DFT results

SnSi₄C₅ (P3m1), +0.8% biaxial strain parallel to (0001) by DFT (PBEsol) -> lattice constant a 3.200 Å, lattice constant c 13.04 Å, density 4.182 g/cm³, mean distance to the nearest neighbour 1.903 Å, shortest distance from Sn to its first shell of neighbours 2.059 Å, longest distance from Sn to its first shell of neighbours 2.193 Å
ZnLa4HgSe8 (I-4), -1% biaxial strain in the (001) plane by DFT (PBE) -> lattice constant a 9.892 Å, lattice constant c 9.180 Å, density 5.374 g/cm³, mean distance to the nearest neighbour 2.728 Å, shortest distance from Hg to its first shell of neighbours 2.731 Å, longest distance from Hg to its first shell of neighbours 2.731 Å
AlB₂N₃ (R32), at 0.5 GPa by rVV10 -> lattice constant a 4.712 Å, lattice constant c 19.28 Å, density 2.435 g/cm³, mean distance to the nearest neighbour 1.535 Å, shortest distance from N to its first shell of neighbours 1.395 Å, longest distance from N to its first shell of neighbours 1.572 Å
Zn₃CdSn₂O₈ (Pm), -2.4% [001] uniaxial strain by DFT (PBEsol) -> lattice constant a 5.364 Å, lattice constant b 3.295 Å, lattice constant c 9.392 Å, density 6.742 g/cm³, mean distance to the nearest neighbour 1.989 Å, shortest distance from Cd to its first shell of neighbours 2.080 Å
NbMo₃S₇Se (P3m1), at 4 GPa by PBE+D3(BJ) -> lattice constant a 3.165 Å, lattice constant c 23.23 Å, density 5.639 g/cm³, mean distance to the nearest neighbour 2.411 Å, shortest distance from Se to its first shell of neighbours 2.512 Å, longest distance from Se to its first shell of neighbours 2.512 Å
Ti2NbWCo8 (Pmm2) by DFT (PBEsol) -> lattice constant a 4.642 Å, lattice constant b 4.642 Å, lattice constant c 6.571 Å, density 9.897 g/cm³, mean distance to the nearest neighbour 2.435 Å, shortest distance from W to its first shell of neighbours 2.680 Å
InAl₃As₄ (Cm), -2% [001] uniaxial strain by DFT (PBEsol) -> lattice constant a 13.61 Å, lattice constant b 4.118 Å, lattice constant c 6.934 Å, density 4.305 g/cm³, mean distance to the nearest neighbour 2.465 Å, shortest distance from In to its first shell of neighbours 2.584 Å
HfMoCN (Pm), +0.5% biaxial strain in the (001) plane by DFT (PBEsol) -> lattice constant a 5.287 Å, lattice constant b 5.840 Å, lattice constant c 5.265 Å, density 10.63 g/cm³, mean distance to the nearest neighbour 2.084 Å, shortest distance from Hf to its first shell of neighbours 2.093 Å
CuIn₄ (I4/mmm), +3% [001] uniaxial strain by DFT (PBE) -> lattice constant a 3.269 Å, lattice constant c 22.27 Å, density 7.296 g/cm³, mean distance to the nearest neighbour 3.032 Å, shortest distance from In to its first shell of neighbours 2.874 Å, mean transverse strain -1.049 %
LaCu₃Pt₂ (P6/mmm), -1.6% [11̄00] uniaxial strain by r2SCAN meta-GGA -> lattice constant a 5.192 Å, lattice constant c 4.256 Å, density 11.88 g/cm³, mean distance to the nearest neighbour 2.661 Å, shortest distance from Pt to its first shell of neighbours 2.599 Å, longest distance from Pt to its first shell of neighbours 2.613 Å
B2NP (P-6m2), at 6 GPa by PBE+D3(BJ) -> lattice constant a 2.886 Å, lattice constant c 5.928 Å, density 2.586 g/cm³, mean distance to the nearest neighbour 1.666 Å, shortest distance from B to its first shell of neighbours 1.666 Å, longest distance from B to its first shell of neighbours 1.666 Å
Y2FeGa10 (I4/mmm) by DFT (PBE) -> lattice constant a 4.218 Å, lattice constant c 27.88 Å
6H-ZnS, -1.5% [0001] uniaxial strain by DFT (PBE) -> lattice constant a 3.862 Å, lattice constant c 18.59 Å, density 4.043 g/cm³, mean distance to the nearest neighbour 2.343 Å, shortest distance from S to its first shell of neighbours 2.342 Å, longest distance from S to its first shell of neighbours 2.355 Å [measured: unstrained ZnS (6H, P63mc): a = 3.82, c = 18.72 Å, density 4.099 g/cm³]
HfZr2Nb2N5 (Immm) by DFT (PBEsol) -> lattice constant a 3.148 Å, lattice constant b 4.477 Å, lattice constant c 15.85 Å, density 9.171 g/cm³, mean distance to the nearest neighbour 2.215 Å, shortest distance from Nb to its first shell of neighbours 2.197 Å
TaNbN₂ (Cm), -3% biaxial strain parallel to (010) by r2SCAN meta-GGA -> lattice constant a 16.38 Å, lattice constant b 3.367 Å, lattice constant c 5.513 Å, density 9.891 g/cm³, mean distance to the nearest neighbour 2.043 Å, shortest distance from Nb to its first shell of neighbours 2.024 Å
Rb₂Cr₂O₇ (C2/c) by DFT-LDA -> lattice constant a 12.92 Å, lattice constant b 7.317 Å, lattice constant c 7.477 Å, density 3.637 g/cm³, mean distance to the nearest neighbour 1.837 Å, β of the conventional cell 91.81 ° [measured: a = 13.33, b = 7.55, c = 7.73 Å (X-ray diffraction, on the paper's own axes); Rb2Cr2O7 (triclinic, P-1): density 3.125 g/cm³]